Computed values

Within DFT-PBE, NbW (Cmmm) is found to have an average DOS within approximately ±0.2 eV of the Fermi level of 0.660 states/eV per atom and an avg. Fermi velocity vF of 7.143 10⁵ m/s.

In experiments on unstrained Mg2SrN2 (P-3m1), a = 3.622, c = 6.359 Å. Mg2SrN2 (P-3m1, no. 164) (-1.2% (0001) biaxial strain) was studied in DFT-PBE, where its cell length a equals 3.596 Å, its lattice parameter c equals 6.440 Å, its mass density equals 3.782 g/cc, its mean distance to the closest neighbouring atom equals 2.272 Å, its min. N–1NN distance equals 2.153 Å and its distance from N to its farthest first-shell neighbor equals 2.269 Å.

FeMgO3 (R-3, no. 148) was studied in DFT-PBEsol, where its spin polarization near EF equals -100 % and its largest atomic spin magnetic moment equals 1.704 μ_B.

Within DFT-r2SCAN, AlBaSi (P-6m2, no. 187) is found to have an average DOS within approximately ±0.2 eV of the Fermi level of 0.466 states/eV per atom, an avg. Fermi velocity vF of 4.892 10⁵ m/s, a Voigt–Reuss–Hill shear modulus of 40.48 GPa, a Hill-averaged Young's modulus of 96.26 GPa, an elastic modulus C11 of 122.3 GPa and an elastic modulus C12 of 31.67 GPa.

In the lab, TaAlO4 (C2/m) shows a volume of 11.73 Å³/atom (diffraction). Within SevenNet-0 (machine-learned potential), TaAlO4 (P-421m, no. 113) is found to have a V/N of 11.0 A^3/atom.

wurtzite HgTe (P63mc, no. 186) (+0.75% (11-20) biaxial strain) was studied in DFT-PBEsol, where its energy relative to the unstrained structure equals 0.701 meV/atom and its average of the two in-plane principal stresses (tension taken as positive) equals 0.432 GPa.

AuAg2CuIn (R3m) was studied in PET-MAD-S 1.6 (machine-learned potential), where its incompressibility equals 89 GPa.

Measurements on SnO2 (rutile, P42/mnm) find a formation enthalpy of -138.8 kcal/mol. SnO2 (P42/nmc) was studied in SCAN, where its formation energy from the elements equals -1.76 eV atom⁻¹.